DFT results

Task: estimate the MACE-MPA-0+D3(BJ) (machine-learned potential) result for Cd3Hg2Se5 (I-4m2) (+1% uniaxial strain along [100]).
Answer: mean atomic volume 29 Å^3/atom

Q: What does HISS give for Sc2Ti3Ir (R-3m)?
A: The net magnetization is 0.8 μ_B/atom.

Q: What does optB88-vdW give for MoSnPt2Se8 (P2/m)?
A: The mean atomic volume is 23 Å^3/atom.

Q: What does r²SCAN+rVV10 give for Hf2ZrTiO8 (Cmm2) (+1.2% biaxial strain in the (001) plane)?
A: The total energy per atom referenced to zero strain is 4.066 meV/atom and the mean in-plane stress σ∥ (positive = tensile) is 4.449 GPa.

Q: What does r2SCAN meta-GGA give for Al2Cu (C2/c)?
A: The mean atomic volume is 14 Å^3/atom.
Measurements on Al2Cu (I4/mcm) find a volume of 14.96 Å³/atom (diffraction).

Task: estimate the HSE06 hybrid DFT result for Cu2CdSnSSe3 (Cm) (+1% uniaxial strain along [010]).
Answer: computed Eg 0.8 eV

Task: estimate the DFT (PBEsol) result for TaMnCrS6 (Cm) (remark: doubtful: it includes the strain energy of another functional's geometry).
Answer: ΔE_mix vs. C2/m TaMn2S6 and C2/m TaCr2S6 -10.49 meV/atom

Task: estimate the r2SCAN meta-GGA result for CdAl4As4S (R3m).
Answer: Debye temperature (elastic) 361.2 K